1. orthorhombic K1 La1 O6 Zr2 (Amm2): HSE06@PBE calculated minimum direct energy gap 5.605 eV
2. trigonal S1 Se1 Zr1 (P3m1): GW (G₀W₀@PBE) calculated minimum direct energy gap 1.969 eV
3. monoclinic Ag3 Se2 Tl1 (C2/m), -1.6% isotropic strain within the (001) plane: HSE06@PBE calculated minimum direct energy gap 1.176 eV
4. GeSi5 (P3m1), on the lattice of SnSi5: LDA calculated minimum direct energy gap 1.068 eV
5. 3C-SiC (F-43m): BLYP calculated minimum direct energy gap 4.802 eV [experiment: smallest direct gap 6.0 eV (cubic, 300 K)]
6. stishovite (SiO2): PBEsol (remark: doubtful) calculated minimum direct energy gap 5.318 eV [experiment: optical gap 8.75 eV (single crystal, 290 K, optical absorption threshold)]
7. K4AgAuBi2 (C2/m): HSE06@PBE calculated minimum direct energy gap 1.666 eV
8. rutile (TiO2): HSE06 calculated minimum direct energy gap 3.391 eV [experiment: smallest direct gap 3.2 eV (rutile)]